According to SG4, Cd at the In position (CdIn) in Mg2NbIn (P4/mmm) (1 out of 8) has a density of states within about 0.4 eV of the Fermi energy of 0.418 states/eV per atom. According to vdW-DF-cx, chalcopyrite AgGaSe2 has a theoretical largest Eg near the Fermi energy of 0.459 eV and a theoretical energy separation between the highest filled and lowest empty states of 0.459 eV. In experiments on AgGaSe2 (I-42d), the band gap is 1.7 eV (optical absorption edge). According to SOGGA, a neutral H interstitial defect (H_i) in HfPt6Cu (P4/mmm) (pure-element reservoirs, 32-atom supercell) (remark: doubtful: it includes the strain energy of another functional's geometry) has a defect formation enthalpy ΔHf of -0.12 eV. At the r2SCAN+rVV10 level, MgSc5Cu4Ni2 (Cm) (remark: doubtful: it includes the strain energy of another functional's geometry) shows a heat of formation of -0.30 eV per atom.